Computed values

dolomite-type SrMgC2O6, (0001) biaxial strain, ε = +2% by DFT (r2SCAN) → atomic volume 11.7 A^3/atom
CrCoSe2 (P-31m) by DFT-PBEsol (remark: doubtful) → mean density of states in a window of roughly ±0.4 eV centred on EF 0.695 states/eV per atom, spin polarization ratio near the Fermi energy 28.09 %, polycrystalline shear modulus in the Voigt-Reuss-Hill approximation 37.38 GPa, aggregate Young's modulus Y (VRH) 99.33 GPa, elastic constant C11 139.1 GPa, elastic constant C12 75.90 GPa
Ba2As (Fm-3m) by TM → formation energy per atom -0.95 eV/atom
Ba4Te3O (Pm-3m) by DFT (r2SCAN) (remark: doubtful: the cell and its end members may not have kept one structure) → excess enthalpy over a mechanical mixture of Fm-3m BaO and Fm-3m BaTe 337.0 meV/atom
Ca2Al3Ge (P-6m2) by SevenNet-0 (machine-learned potential) (remark: doubtful: it relaxed to a cell whose proportions differ from the given one's by over 8%) → elastic constant C44 17.11 GPa, Poisson's ratio from the Hill-averaged bulk and shear moduli 0.325, longitudinal sound speed in the polycrystalline material 4.603 km s⁻¹, polycrystalline transverse sound velocity 2.344 km s⁻¹, Debye characteristic temperature from elastic data 272.2 K
TiNbCr4 (F-43m) by MACE-MPA-0 (machine-learned potential) (remark: without LO-TO splitting) → ω_max(Γ) 313 cm⁻¹
ordered BaS0.75Se0.25 (Pm-3m) by DFT-PBEsol → lowest zone-center optical phonon frequency (negative if imaginary) 56.92 cm⁻¹, relative permittivity εr (electronic contribution, averaged over directions) 5.117, average κL at 300 K 5.021 W/(m K), isotopically pure lattice thermal conductivity κ_pure at 300 K, averaged over x, y and z 5.045 W/(m K), mean long-wavelength refractive index 2.262, Δn (ne − no) 0.000
SnS2 (tin disulfide) (I4/mmm) by DFT (LDA) → mean density of states in a window of roughly ±0.2 eV centred on EF 0.508 states/eV per atom
ordered Ge2.5Si0.5N4 (F-43m), +1.5% (111) biaxial strain, out-of-plane dimension fixed by DFT (r2SCAN) → average distance from each atom to its closest neighbor 1.898 Å, shortest N–neighbor distance in the first coordination shell 1.817 Å, longest N–X distance (X = first-shell neighbor) 2.026 Å
MgHg2ZnTe4 (R3m) by optB88-vdW → atomic volume 34.0 A^3/atom
Li3MgZn6Al2 (R3m) by DFT-PBEsol → B0 61 GPa
BaCoPtP2 (I-4m2) by DFT (LDA) → atomic volume 18.3 A^3/atom
Sr2IrGe (R3m) by DFT-PBEsol → elastic constant C13 8.58 GPa, elastic constant C33 31.11 GPa, elastic constant C44 3.35 GPa, isotropically averaged Drude plasma energy 3.938 eV, bare in-plane plasma frequency ωp,ab 4.556 eV, direction-averaged resistivity scaling figure of merit (ρ0λ) 16.41 10⁻¹⁶ Ω m²
Ag3LuBr6 (R3), cell parameters taken from Na3LuBr6 by DFT (r2SCAN) → lowest zone-center optical phonon frequency (negative if imaginary) 18.97 cm⁻¹, relative permittivity εr (electronic contribution, averaged over directions) 3.805, mean long-wavelength refractive index 1.951, Δn (ne − no) -0.211
Pb2ZnSSe2 (P-3m1) by PET-OMat-S (machine-learned potential) → elastic constant C44 21.38 GPa, Poisson's ratio from the Hill-averaged bulk and shear moduli 0.396, longitudinal sound speed in the polycrystalline material 3.044 km s⁻¹, polycrystalline transverse sound velocity 1.262 km s⁻¹, Debye characteristic temperature from elastic data 145.0 K
TiTaWMo (Pm) by DFT-PBEsol → atomic volume 16.0 A^3/atom
HgZn5S4Te2 (R3) by PET-OMAD-S (machine-learned potential) → elastic constant C44 21.11 GPa, Poisson's ratio from the Hill-averaged bulk and shear moduli 0.316, longitudinal sound speed in the polycrystalline material 4.172 km s⁻¹, polycrystalline transverse sound velocity 2.163 km s⁻¹, Debye characteristic temperature from elastic data 253.8 K
Sb2O5 (antimony pentoxide) (Fdd2), +2% (001) biaxial strain, out-of-plane dimension fixed by DFT (r2SCAN) → average distance from each atom to its closest neighbor 1.918 Å, shortest Sb–neighbor distance in the first coordination shell 1.908 Å, longest Sb–X distance (X = first-shell neighbor) 1.985 Å
KRbRuO2Cl4 (I-4m2) by AM05 (remark: doubtful: the cell and its end members may not have kept one structure) → excess enthalpy over a mechanical mixture of I4/mmm Rb2RuO2Cl4 and I4/mmm K2RuO2Cl4 2.054 meV/atom
In4NAs3 (Amm2), -2.25% biaxial strain in the (001) plane, other dimensions held by MACE-MPA-0 (machine-learned potential) → lowest zone-center optical phonon frequency (negative if imaginary) 41.04 cm⁻¹
CdNbAu2 (P4/mmm) by WC → mean density of states in a window of roughly ±0.2 eV centred on EF 0.625 states/eV per atom, average band velocity magnitude at EF 5.941 10⁵ m/s
Ti3Cu4Sn2 (P-62m) by MACE-MPA-0 (machine-learned potential) → elastic constant C44 58.43 GPa, Poisson's ratio from the Hill-averaged bulk and shear moduli 0.331, longitudinal sound speed in the polycrystalline material 4.903 km s⁻¹, polycrystalline transverse sound velocity 2.463 km s⁻¹, Debye characteristic temperature from elastic data 324.5 K
LaYMo2N6 (Pm), -2.4% strain applied along the [001] axis by DFT-PBEsol → atomic volume 15.7 A^3/atom
HfSiO4 (hafnium silicate) (P63mc) by r2SCAN+rVV10 (remark: doubtful: it includes the strain energy of another functional's geometry) → formation energy per atom -3.29 eV/atom; vs measured: HfSiO4 (I41/amd): formation enthalpy -2050 kJ/mol (powder, 298 K, drop solution calorimetry)
TiPdTe4 (P-3m1) by DFT-PBEsol → lowest zone-center optical phonon frequency (negative if imaginary) 30.11 cm⁻¹, phonon-limited basal-plane resistivity at 300 K 39.53 μΩ cm, c-axis electron-phonon resistivity at 300 K 92.56 μΩ cm, electron-phonon coupling constant λ 0.294, electronic MFP λe (T = 300 K) 7.720 nm
ordered WSe1.25Te0.75 (P3m1) by r2SCAN+rVV10 → formation energy per atom -0.38 eV/atom
Nb3W5 (Im-3m), cell parameters taken from V3W5 by DFT (r2SCAN) → average distance from each atom to its closest neighbor 2.681 Å, mean bond length between the Nb site and its 8 nearest neighbours 2.681 Å
CsPbCO3F (P-6m2) by DFT-PBEsol → atomic volume 17.7 A^3/atom; vs measured: volume 18.35 Å³/atom (293 K, diffraction)
Rb2Cu2HfS4 (C222) by HISS+SOC → lowest zone-center optical phonon frequency (negative if imaginary) 42.16 cm⁻¹
In2STe2 (Cc) by DFT (r2SCAN) → static dielectric constant 12.4
Ir4Co (I4/m) by DFT (LDA) → net spin moment 0.18 Bohr magnetons per atom
ordered NbAs0.5P0.5 (Cm) by PET-MAD-S 1.6 (machine-learned potential) → B0 161 GPa